Simulation summary

Sr2MgBiSb (space group #36), magnesium vacancy, in the growth that favours it most / r²SCAN+rVV10 with HSE06 band edges (remark: further charges may be stable) / formation energy (E_F = E_g/2): 1.00 eV
Mg5CrRh6 (0 0 1) surface (space group #71), Mg2Rh2-terminated, with MgCrRh2 beneath / r²SCAN / magnetic moment within the atomic spheres of the uppermost Cr atoms: 2.45 μB
Cs3InP2 (0 0 1) surface (space group #2), Cs-terminated, with Cs and P beneath, from the bulk band edges / r²SCAN+rVV10 / IP: 1.94 eV
scheelite-type lutetium orthovanadate / r²SCAN / cell volume per atom: 11.3 Å^3/atom [measured: LuVO4 (I41/amd): volume 12.80 Å³/atom (298 K, diffraction)]
TiO2-II (space group Pbcn), Ti vacancy, in the growth that favours it most / r²SCAN with HSE06 band edges / charge-state +2 formation energy (E_F at the VB maximum): 4.16 eV / charge-state +1 formation energy (E_F at the VB maximum): 4.70 eV / charge-state 0 formation energy (E_F at the VB maximum): 6.29 eV / charge-state -1 formation energy (E_F at the VB maximum): 8.11 eV / charge-state -2 formation energy (E_F at the VB maximum): 9.70 eV / charge-state -4 formation energy (E_F at the VB maximum): 11.88 eV
LiSr4Si4N8F (1 0 0) surface (space group #104), SrSi-terminated, with N beneath, from the bulk band edges / r²SCAN / CBM depth below vacuum: 0.21 eV
YCu2Si2 (1 0 1) surface (space group #139), Y-terminated, with Cu beneath / r²SCAN / workfunction: 2.45 eV
Ca2Ge7O16 (2 0 1) surface (space group #117), O-terminated, with Ge beneath, from the bulk band edges / r²SCAN / CBM depth below vacuum: 3.34 eV
BaYCuSe3 (1 3 0) surface (space group #63), Cu-terminated, with Ba beneath, from the bulk band edges / r²SCAN+rVV10 / IP: 4.08 eV
CuIn3P2Te2 (space group P-4m2), Te vacancy, in the growth that favours it most / r²SCAN+rVV10 with HSE06 band edges / charge-state +2 formation energy (E_F at the VB maximum): 2.29 eV / charge-state 0 formation energy (E_F at the VB maximum): 1.45 eV / charge-state -1 formation energy (E_F at the VB maximum): 2.81 eV / charge-state -2 formation energy (E_F at the VB maximum): 3.72 eV
BiPt2Se3 (space group P-3m1) / r²SCAN+rVV10 / calculated E_gap: 0.00 eV
NiTa3S6 (10-10) surface (space group #182), terminated by half a plane of Ta2S4, with NiTa2S4 beneath / r²SCAN / magnetic moment within the atomic spheres of the uppermost Ni atoms: 0.77 μB